{"formula": "orthorhombic titanium aluminide (010)", "sg": "Pmma, no. 51", "case": "9.7 Å slab", "xc": "r2SCAN+D3(BJ)-ATM", "density of states within about 0.2 eV of the Fermi level [states/eV per atom]": 1.047}
{"formula": "rhombohedral aluminum chloride", "sg": "R-3, no. 148", "case": "neutral lithium interstitial (Li_i), 32 atoms per supercell", "xc": "HSE06+D3(BJ)", "remark": "doubtful", "net spin moment of the cell [μB]": 0.000, "largest spin moment on one atom [μB]": 0.000}
{"formula": "tetragonal GaIn8Ca2", "sg": "P4/mmm, no. 123", "case": "neutral carbon interstitial (C_i), relative to the pure elements, supercell of 33 atoms", "xc": "r2SCAN+D3(BJ)-ATM", "remark": "doubtful: it includes the strain energy of another functional's geometry", "defect formation energy [eV]": 2.3}
{"formula": "tetragonal InPdTi2", "sg": "P4/mmm, no. 123", "case": "neutral palladium vacancy (V_Pd), relative to the pure elements, supercell of 32 atoms", "xc": "r²SCAN", "defect formation energy [eV]": 2.6}
{"formula": "hexagonal GaCuU", "sg": "P6_3/mmc, no. 194", "xc": "PBEsol", "volume [Å³ per atom]": 17}
{"formula": "trigonal Zn3S2Se", "sg": "P3m1, no. 156", "xc": "HSE06@PBE", "calculated widest gap near the Fermi level [eV]": 2.640, "calculated gap between filled and empty levels [eV]": 2.640}
{"formula": "Mo2WTa2S10", "case": "neutral sulfur vacancy (V_S) (next to 3 Mo) in a sheet, 30 atoms per supercell", "xc": "PBEsol", "remark": "doubtful", "work function [eV]": 5.7}
{"formula": "hexagonal Hf2As", "sg": "P-62m, no. 189", "xc": "PBEsol", "density of states within about 0.2 eV of the Fermi level [states/eV per atom]": 0.779}
{"formula": "ThC", "case": "(001) film, about 8 Å thick", "xc": "PBEsol", "density of states within about 0.2 eV of the Fermi level [states/eV per atom]": 0.467}
{"formula": "triclinic W3NbSe5Te3", "sg": "P1, no. 1", "xc": "r²SCAN", "density of states within about 0.4 eV of the Fermi level [states/eV per atom]": 0.402}
{"formula": "Sc4Ga2CN", "sg": "P-3m1", "xc": "HSE06", "density of states within about 0.4 eV of the Fermi level [states/eV per atom]": 0.297}
{"formula": "Zn2SnSe4", "sg": "I-4", "case": "V substituting for Sn, 1 in 5", "xc": "r²SCAN", "lattice constant a [Å]": 5.608, "lattice constant c [Å]": 11.29, "mean distance from the doped site to its 4 nearest neighbours [Å]": 2.355, "change in volume per atom [%]": -1.045}
{"formula": "zinc-blende HgSe", "sg": "F-43m", "case": "Bi substituting for Hg, 1 in 16", "xc": "PBEsol", "substitution energy [eV]": 0.7}
{"formula": "Ru6Mo", "case": "film, in (001) orientation,, t_film ≈ 12 Å, surface ∥ parent {210}_cubic, outermost Ru → Fe", "xc": "r²SCAN", "net moment [μB per atom]": 0.3}
{"formula": "orthorhombic TlLi2", "sg": "Cmcm, no. 63", "xc": "HSE06", "density of states within about 0.4 eV of the Fermi level [states/eV per atom]": 0.260}
{"formula": "Cd2ZnTe3", "sg": "Cc", "case": "(010) surface, 13.5 Å film", "xc": "vdW-DF2", "remark": "doubtful: it includes the strain energy of another functional's geometry", "surface energy [J/m²]": 0.3}
{"formula": "monoclinic Ga2In3As5 (100)", "sg": "C2, no. 5", "case": "9.4 Å slab", "xc": "PBEsol", "remark": "doubtful: the cells may differ in a second way, such as a distortion that only some of them made, so their differences needn't come from the stated change", "electron affinity [eV]": 4.2}
{"formula": "MgBi2O6", "sg": "P42/mnm", "case": "P substituting for O (site 2 of 2), 1 in 24", "xc": "HSE06", "remark": "doubtful", "net spin moment of the cell [μB]": 0.500, "largest spin moment on one atom [μB]": 0.149}
{"formula": "GdOs2Si2", "sg": "I4/mmm", "case": "(100) surface, 4.1 Å film", "xc": "PBEsol+SOC", "net moment [μB per atom]": 1.4}
{"formula": "L12 PtFe3", "sg": "Pm-3m, no. 221", "xc": "r²SCAN", "volume [Å³ per atom]": 13, "measured": "volume = 14.49 Å³/atom (diffraction)"}
{"formula": "tetragonal Ga5CuTi4 (101)", "sg": "P4/m, no. 83", "case": "13.1 Å slab", "xc": "r2SCAN+D3(BJ)-ATM", "density of states within about 0.2 eV of the Fermi level [states/eV per atom]": 0.662}
{"formula": "rhombohedral cadmium metastannate (11-20)", "sg": "R3c, no. 161", "case": "8.3 Å slab", "xc": "HISS+SOC", "calculated band gap [eV]": 3.1, "measured": "bulk CdSnO3 (Pnma): optical gap = 3.0 eV (at an unstated temperature)"}
{"formula": "silver", "case": "substitutional iridium (Ir_Ag), 1 of 27 replaced", "xc": "r²SCAN", "lattice constant a [Å]": 4.091, "mean distance from the doped site to its 12 nearest neighbours [Å]": 2.868, "change in volume per atom [%]": -0.881}
{"formula": "orthorhombic potassium cadmium trichloride", "sg": "Imma, no. 74", "case": "gallium incorporated on the cadmium sublattice (Ga_Cd), 1 of 6 replaced", "xc": "HSE06", "calculated widest gap near the Fermi level [eV]": 2.648, "calculated gap between filled and empty levels [eV]": 0.000}
{"formula": "hexagonal titanium monosulfide (11-20)", "sg": "P6_3/mmc, no. 194", "case": "8.0 Å slab", "xc": "r²SCAN", "surface energy [J/m²]": 1.3}
{"formula": "Ba4SiCl4", "sg": "C2/m", "xc": "PBEsol", "volume [Å³ per atom]": 39}
{"formula": "hexagonal Ga2CaAs2", "sg": "P6_3/mmc, no. 194", "case": "bismuth incorporated on the arsenic sublattice (Bi_As), 25% Bi-doped", "xc": "vdW-DF3-opt2", "calculated gap between filled and empty levels [eV]": 0.000}
{"formula": "orthorhombic ZrSbSe", "sg": "Immm, no. 71", "xc": "r²SCAN", "lowest optical phonon at the zone centre (negative if imaginary) [cm⁻¹]": 76.09}
{"formula": "cubic Cs2PoI6 (111)", "sg": "Fm-3m, no. 225", "case": "13.5 Å slab", "xc": "HSE06", "calculated smallest direct gap [eV]": 2.628}
{"formula": "Zr4Rh4In3Ga", "sg": "Imm2", "xc": "r²SCAN", "density of states within about 0.4 eV of the Fermi level [states/eV per atom]": 0.686, "energy of mixing from ZrRhGa and ZrRhIn in the P-6m2 structure [meV/atom]": 7.625}
{"formula": "tetragonal CZTS", "sg": "I-4, no. 82", "case": "chromium incorporated on the zinc sublattice (Cr_Zn), 1 of 4 replaced", "xc": "PBEsol", "net spin moment of the cell [μB]": 3.926, "largest spin moment on one atom [μB]": 3.134}
{"formula": "CoAl2Si2", "sg": "C2/m", "case": "(010) surface, 3.7 Å film", "xc": "LDA", "remark": "doubtful: it includes the strain energy of another functional's geometry", "surface energy [J/m²]": 1.7}